compound & space group & case & method & volume [Å³ per atom] & expt. \\
\hline
CsH$_2$N & Cm & - & r²SCAN & 18.7 & - \\
tetragonal TaNi$_3$ & - & - & EAM (force field) & 11.9 & volume 12.26 Å³/atom (diffraction) \\
MgAg2SiTe4 & I-4 & - & HSE06 & 31.4 & - \\
SnPb$_3$S$_8$ & R$\bar{3}$ & - & r²SCAN & 27.3 & - \\
La$_2$CdAl$_7$ & P4mm & - & r²SCAN+rVV10 & 21.5 & - \\
Ni$_2$AgGa & I4/mmm & - & HSE03+SOC & 13.0 & - \\
BeB$_2$C$_2$ & Pnnm & - & OFR2 & 7.6 & - \\
Al5P4As & I-4 & at 1 GPa & PET-OMat-S (machine-learned potential) & 21.1 & - \\